Simulation summary

* orthorhombic Cu2TiTe3 (No. 44): r2SCAN meta-GGA magnetic moment 0.00 Bohr magnetons per atom
* triclinic KLiMn2O5 (No. 1): r2SCAN+U (remark: the magnetic order is undecided) largest site-resolved magnetic moment 2.61 Bohr magnetons, magnetic polarization J 0.63 T, energy change from FM to the most stable non-FM ordering 0.0 meV per magnetic atom
* tetragonal CaRu2Os2B4 (No. 115): DFT (PBE) formation energy -0.22 eV per atom
* cubic perovskite BaVO3, double counting: following, kelvin: 600: PBEsol+DMFT at 600 K, paramagnetic calculated paramagnetic-phase band gap from dynamical mean-field theory 0.0 eV, DMFT mass enhancement 1.7, Sommerfeld parameter γ per f.u. in dynamical mean-field theory (DMFT) 8.9 mJ/(mol K²), largest long-lived local moment of the paramagnet along a single axis from dynamical mean-field theory 0.5 Bohr magnetons, largest equal-time local moment ⟨m_z²⟩^(1/2) from dynamical mean-field theory (DMFT) 1.60 Bohr magnetons
* orthorhombic CsSO3F (No. 46): HSE06 hybrid DFT calculated E_gap 7.21 eV
* zircon-type LuPO4 (I41/amd): r2SCAN meta-GGA formation energy -3.26 eV per atom [experiment: formation enthalpy -1956 kJ/mol (powder, 298.15 K, oxide-melt solution calorimetry)]
* tetragonal CsFe2F7 (No. 123): DFT (PBE) calculated E_g (direct) 1.65 eV
* ZrCl3 (C2/m): HSE06 hybrid DFT calculated E_g (direct) 1.48 eV
* orthorhombic HgSi2O5 (No. 35): r2SCANh volume per atom 15.0 Å^3/atom
* rhombohedral TiNi3Au2 (No. 160): r2SCAN meta-GGA magnetic moment 0.00 Bohr magnetons per atom
* trigonal Ge5Sb2Te5 (No. 156): r2SCAN+D4 magnetic moment 0.00 Bohr magnetons per atom
* tetragonal Na2ZnSiSe4 (No. 82): r2SCAN+rVV10 crystallographic density D_x 3.78 g/cm³, energy above the lowest-energy combination of other phases 24 meV per atom, cohesive energy (E_coh) 3.38 eV per atom